Simulation summary

PBE gives Cu₂Co₃Ni₃ (No. 166) a magnetization M of 0.86 μB per atom. PBE+rVV10L predicts that a sheet of WMoTe4 has an orientationally averaged effective hole mass (harmonic average) of 0.536 m0. PBEsol gives AlCu (No. 166) a mass density of 5.643 g cm⁻³, an average nearest-neighbor distance ⟨d_NN⟩ of 2.582 angstrom, a lattice parameter along the a axis of 2.748 angstrom, a c-axis lattice parameter of 12.22 angstrom and an average of the 12 shortest interatomic distances from the Al site of 2.665 angstrom. In experiments on AlCu (η, C2/m), the density is 5.31 g/cm³. r2SCAN gives KSrWNbO₆ (No. 216) a formation energy of -2.77 eV/atom. MACE-MPA-0 (machine-learned potential) gives Al2CS (R3m) a formation energy of -0.55 eV/atom. PBEsol predicts that IrPtNi₆Si₈ (No. 6) (ε_biax = -2.4% in the (001) plane) has a D(E) averaged from about 0.4 eV below to about 0.4 eV above E_F of 0.292 states/eV per atom, an E(ε) − E(0) of 14.94 meV/atom and a mean biaxial stress (tension positive) of -8.004 GPa. HSE06@PBE gives Rb2FCl (Pma2) a calculated band-gap energy of 6.22 eV. rev-vdW-DF2 gives trigonal Te (ε_biax = +0.8% in the (0001) plane) a volume of 33.8 A^3/atom. As measured, unstrained Te (P3221) has a volume of 33.77 Å³/atom (diffraction).